First-principles data

Fe<sub>3</sub>TlGe<sub>2</sub> (P6/mmm) was studied in DFT (r2SCAN) (remark: not the ground state), where its net spin moment equals 1.06 μB/atom. Experimentally, Ca3GeO (Pm-3m) has a volume of 21.14 Å³/atom (diffraction). Within MACE-MPA-0 (machine-learned potential), cubic antiperovskite Ca<sub>3</sub>GeO (Pm-3m) is found to have a cell volume per atom of 21.9 Å^3/atom. Within DFT (PBEsol), Ni<sub>5</sub>Te<sub>8</sub> (C2/m) (remark: doubtful) is found to have a formation enthalpy of -0.21 eV/atom. Within PET-OMat-S (machine-learned potential), SrMg<sub>2</sub>Pt (Cmcm) is found to have a G<sub>VRH</sub> of 22.07 GPa, an E<sub>Hill</sub> of 56.03 GPa, a Voigt-Reuss-Hill Poisson ratio ν<sub>VRH</sub> of 0.269, a polycrystalline longitudinal elastic wave velocity v<sub>l</sub> of 3.580 km/s, a transverse elastic wave velocity in the polycrystal of 2.012 km/s and a Debye temperature Θ<sub>D</sub> from the average sound velocity of 227.3 K. Within vdW-DF2, FeSn<sub>8</sub> (P-62m) is found to have a cell volume per atom of 30.7 Å^3/atom. Ta2NbAl5 (I4/mmm) was studied in hybrid DFT (HSE06) (remark: doubtful: it includes the strain energy of another functional's geometry), where its formation enthalpy equals -0.37 eV/atom. Ir<sub>2</sub>AgZn<sub>5</sub> (I4/mmm) (cell parameters taken from Ir<sub>2</sub>CuZn<sub>5</sub>) was studied in DFT (PBEsol), where its mean nearest-neighbor separation equals 2.644 Å and its mean bond length between the Ag site and its 12 nearest neighbours equals 2.649 Å. HfIr (P4/mmm) (cell parameters taken from NbIr) was studied in PET-OMat-S (machine-learned potential), where its G<sub>VRH</sub> equals 73.57 GPa, its E<sub>Hill</sub> equals 202.6 GPa, its second-order elastic constant C<sub>11</sub> equals 446.1 GPa, its second-order elastic constant C<sub>12</sub> equals 163.8 GPa, its second-order elastic constant C<sub>13</sub> equals 204.6 GPa and its second-order elastic constant C<sub>33</sub> equals 435.7 GPa.